r2SCAN run on MgZnAsBr (P-3m1) finished: net moment = 0.00 μB per atom
r2SCAN run on MgAlSbTe(100) slab (No. 33) finished: surface energy = 0.38 J/m²
r²SCAN+rVV10 run on NbTe3I (C2/c) finished: volume = 33.6 Å³ per atom
r2SCAN run on niobium iridium silicide (Nb6IrSi) (No. 210) finished: energy of formation = -0.45 eV per atom
r2SCAN run on BaLaScZrO6 (Pmc21) (remark: without LO-TO splitting) finished: top optical phonon = 760 cm⁻¹
r²SCAN+rVV10 run on W-Mo compound W5Mo (No. 164) finished: bulk modulus = 318 GPa
HSE06 run on scandium orthotantalate (No. 65) finished: calculated band gap = 4.20 eV
a learned potential, on a structure that the potential relaxed and DFT didn't run on dysprosium bismuth oxide (DyBiO4) (No. 15) finished: volume by a learned potential, on a structure that it relaxed and DFT didn't = 12.88 Å³ per atom, formation energy by a learned potential, on a structure that it relaxed and DFT didn't = -2.175 eV per atom, energy above rivals by a learned potential, on a structure that it relaxed and DFT didn't = 49 meV per atom
r²SCAN+U+rVV10 run on delafossite CuGaO2 (R-3m) finished: bulk modulus = 176 GPa [lab value: bulk modulus 202 GPa (delafossite, powder)]
PBEsol run on U2Mo2C3 (C2/m), (201) surface finished: surface energy = 2.54 J/m²
PBEsol run on Ba-Pd compound Ba2Pd (No. 123), (100) face finished: work function = 2.51 eV
r²SCAN+rVV10 run on Ru-Zr-Sn compound Ru2ZrSn (No. 225) finished: volume = 16.5 Å³ per atom
r²SCAN+rVV10 run on hafnium silicide (Hf2Si3) (No. 119) finished: energy of formation = -0.70 eV per atom
r²SCAN+rVV10 run on cesium palladium telluride (Cs2PdTe2) (No. 55) finished: density = 4.84 g/cm³, cohesive energy = 3.04 eV/atom
r2SCAN run on Y-Ir-Cu compound Y2Ir3Cu (No. 166) finished: density = 13.04 g/cm³, energy above competing phases = 18 meV/atom, cohesive energy = 6.29 eV/atom, states at Fermi level = 0.71 per eV per atom
r2SCAN run on tantalum niobium nitride (TaNbN2) (No. 194) finished: bulk modulus = 346 GPa
HSE06 run on β-TaON (P21/c) finished: calculated band gap = 3.14 eV [lab value: band gap 2.4 eV (powder, metal-loaded photocatalyst)]
HSE06 run on gallium hafnium sulfide (Ga2HfS4) (No. 156) finished: calculated least direct gap = 2.36 eV
r²SCAN+rVV10 run on Ca2AsI (No. 166) finished: net moment = 0.00 μB per atom
HSE06 run on indium aluminum antimonide (InAl2Sb3) (No. 36) finished: calculated band gap = 1.36 eV
r²SCAN+rVV10 run on zinc antimonide (ZnSb2) (No. 14) finished: shear modulus = 24 GPa, Young's modulus = 62 GPa
r2SCAN run on uranium tantalum carbide (UTaC2) (No. 166) finished: calculated band gap = 0.00 eV
MPB, on r²SCAN with the gap of HSE06 run on Sr3Ca2YAlSn5O18 (P21) finished: shortest wavelength at which a waveguide's dispersion is anomalous = 614 nm
r2SCAN run on zinc metasilicate (No. 60) finished: net moment = 0.00 μB per atom
r2SCAN run on Fe-Co-Al compound Fe3Co2Al (No. 123) finished: volume = 11.5 Å³ per atom
r2SCAN run on Be2Ga3BO8 (No. 146) finished: volume = 10.0 Å³ per atom
r2SCAN run on spinel disodium molybdate finished: energy of formation = -2.24 eV per atom [lab value: formation enthalpy -1465 kJ/mol (298 K)]
linear response in r²SCAN run on Tc-Ni compound Tc9Ni (No. 38), spin-orbit: if heavy finished: electron-phonon coupling λ = 1.02
r2SCAN run on calcium tungsten nitride (CaWN2) (No. 194) finished: mean linear thermal expansion at 300 K in the full quasi-harmonic approximation by r2SCAN = 5.2 10⁻⁶/K, share of the positive part of the expansion at 300 K that modes with a negative Grüneisen parameter cancel, by r2SCAN = 0.00 %, ratio of the lattice thermal conductivity to the linear expansion at 300 K in r2SCAN = 12.84 MW/m
r²SCAN+U run on LaTi7O12 (P1) finished: largest atomic moment = 0.80 μB, magnetisation = 0.37 T, lead of parallel spins over the best other order = 7 meV per magnetic atom
r²SCAN+rVV10 run on germanium(II) selenide(0001) slab (No. 166) finished: ionization potential = 4.49 eV [lab value: GeSe (orthorhombic (GeS-type, Pnma)): ionisation energy 5.47 eV (photoemission)]
r2SCAN run on Sr-La-Pt compound Sr4LaPt2 (No. 15), (111) face finished: surface energy = 0.52 J/m²